{"formula": "KRbLaYTe2S2", "sg": "P2/m, no. 10", "xc": "MACE-MPA-0 (machine-learned potential)", "cell volume per atom [Å^3/atom]": 34.6}
{"formula": "CsBrF6", "sg": "R-3m, no. 166", "xc": "HISS+SOC", "cell volume per atom [Å^3/atom]": 20.0, "experimental value": "CsBrF6 (R-3): volume 17.48 Å³/atom (diffraction)"}
{"formula": "LaZrAu2Ge2", "sg": "P-3m1", "xc": "r2SCAN meta-GGA", "cell volume per atom [Å^3/atom]": 21.4}
{"formula": "Sn7C", "sg": "Amm2", "xc": "SG4", "cell volume per atom [Å^3/atom]": 29.1}